Simulation summary

PBEsol gives SnC7 in Cm, monoclinic a volume of 10.3 Å^3/atom.

PBEsol gives La3YO6 in Pm, monoclinic (-0.5% (001) biaxial strain) (remark: doubtful) a hole effective mass mh* harmonically averaged over directions of 1.626 m₀.

LDA gives GaScO3 in Cm, monoclinic a volume of 10.9 Å^3/atom.

PET-OMAD-S (machine-learned potential) predicts that Mo3P in I-42m, tetragonal (+1% (001) biaxial strain) has an energy relative to the unstrained structure of 3.350 meV atom⁻¹ and an average in-plane stress (σxx + σyy)/2 (tensile > 0) of 3.725 GPa.

LDA predicts that Ga-III (remark: doubtful) has a crystallographic density Dx of 6.806 g/cm3. When Ga (orthorhombic, Cmce) is measured, the density is 5.9 g/cm³ (293 K).

SCAN gives ilmenite-type MnSnO3 in R-3, rhombohedral a largest atomic spin magnetic moment of 4.510 μ_B.

PET-MAD-S 1.6 (machine-learned potential) gives ordered PtIn1.5Al0.5 in Cmmm, orthorhombic (-4.5% equibiaxial strain in (001), other strain components zero) an energy relative to the unstrained structure of 64.36 meV atom⁻¹ and an average in-plane stress (σxx + σyy)/2 (tensile > 0) of -12.69 GPa.

PBE gives rhombohedral AgBiSe2 (remark: doubtful: the gap is so narrow that the bands may be crossed or inverted) a calculated VBM–CBM gap of 0.11 eV. In the lab, AgBiSe2 (P-3m1) shows a band gap of 0.6 eV (at an unstated temperature).

HSE06@PBE predicts that In2GaP3 in Cc has a calculated VBM–CBM gap of 1.48 eV.

PBEsol predicts that Li2SrNb2O7 in I4/mmm, tetragonal (+1.5% (001) biaxial strain) has a unit-cell edge length a of 4.006 Å, a c-axis length of 17.63 Å, a crystallographic density Dx of 4.686 g/cm3, a mean nearest-neighbour distance of 2.035 Å, a smallest first-neighbour distance of strontium of 2.751 Å and a maximum first-shell Sr–neighbour separation r_max of 2.833 Å. Experiment gives unstrained Li2SrNb2O7 (I4/mmm) a = 3.958, c = 18.011 Å (diffraction).

PBE gives a sheet of VWS2Se2 (remark: doubtful: the average over energy may be far from the value at the Fermi level itself, and can even change the other way) a N(E) within ~0.2 eV of EF of 0.467 states/eV per atom.

HSEsol gives WSTe in P-6m2, hexagonal (remark: doubtful: the step to a band edge, which was taken from another method's bands, may not hold here) a calculated VBM–CBM gap of 0.00 eV.

PBE predicts that ordered Ba0.5Ca0.5MnO3 in P4/mmm, tetragonal (remark: not the ground state) has a volume of 11.5 Å^3/atom.

optB88-vdW predicts that LiMgBi in P4/nmm, tetragonal has a bulk elastic modulus of 35 GPa.

mBJ predicts that YIn4N5 in I4/m, tetragonal (+1.5% (001) biaxial strain) has a hole effective mass mh* harmonically averaged over directions of 0.638 m₀.

PET-OMat-S (machine-learned potential) predicts that CuAl3 in P6_3/mmc, hexagonal has a volume of 15.2 Å^3/atom.

HSE06 predicts that a 2D form of WSeTe (biaxial strain ε∥ = +3%) (remark: doubtful) has an E_vac − E_VBM of 5.01 eV.

PBEsol gives ordered Ta0.5Nb0.5W2.5Mo0.5 in R3m, rhombohedral a volume of 16.1 Å^3/atom.

PBE predicts that zinc-blende Si0.5Ge0.5 has a crystallographic density Dx of 3.811 g/cm3, a mean nearest-neighbour distance of 2.425 Å, a unit-cell edge length a of 5.599 Å and a closest interatomic contact involving silicon of 2.425 Å.

rigid-ion Morse (force field) predicts that CaTiO3 in Pm-3m (on the lattice of SrTiO3) has a bulk elastic modulus of 134 GPa. When unstrained CaTiO3 (orthorhombic perovskite, Pnma) is measured, the bulk modulus is 170.9 GPa (single crystal, single-crystal XRD equation of state).

optB86b-vdW predicts that In2Sn in Fm-3m, cubic has a volume of 31.0 Å^3/atom.

SevenNet-l3i5 (machine-learned potential) predicts that Ba2InNbO6 in P4/mmm, tetragonal has a bulk elastic modulus of 128 GPa.

r2SCAN gives SnMgO2 in P21/m a CBM effective mass of 0.63 m₀.

r²SCAN+D4 gives ZnTe in F-43m a volume of 28.2 Å^3/atom. Experiment gives it a volume of 28.22 Å³/atom (diffraction).

PBE gives 10H-ZnS in P6_3mc, hexagonal (-3% (10-10) biaxial strain) a c-axis length of 30.51 Å, a crystallographic density Dx of 4.155 g/cm3, a mean nearest-neighbour distance of 2.321 Å, a smallest first-neighbour distance of zinc of 2.320 Å, a maximum first-shell Zn–neighbour separation r_max of 2.349 Å and an εzz (z normal to the (10-10) plane) of 2.486 %. In experiments on unstrained ZnS (wurtzite 10H, P63mc), a = 3.824, c = 31.2 Å. In experiments on unstrained ZnS (wurtzite, P63mc), the density is 4.075 g/cm³.

PET-OMAD-S (machine-learned potential) gives Nb5Ga13 in Cmmm, orthorhombic (uniaxially strained by -2% along [001]) a volume of 15.6 Å^3/atom. When unstrained Nb5Ga13 (Cmmm) is measured, the volume is 15.99 Å³/atom (diffraction).

PBEsol predicts that Na4Au2CSe in Amm2, orthorhombic has a volume of 20.2 Å^3/atom.

SevenNet-0 (machine-learned potential) predicts that ScTaC2 in R-3m, rhombohedral has a volume of 12.1 Å^3/atom.

LDA gives Pb7Si in P3m1, trigonal a calculated VBM–CBM gap of 0.00 eV.

WC predicts that Co2PdPtCu4 in P4mm, tetragonal (at a pressure of 10 GPa) has a net spin moment of 0.46 Bohr magnetons per atom.

PBE predicts that RuNiAl2 in Fm-3m, cubic (remark: without LO-TO splitting) has a highest optical phonon frequency at Γ of 334 cm^-1.

SevenNet-l3i5 (machine-learned potential) predicts that Mn2CoPd in P4/mmm, tetragonal has a volume of 13.5 Å^3/atom.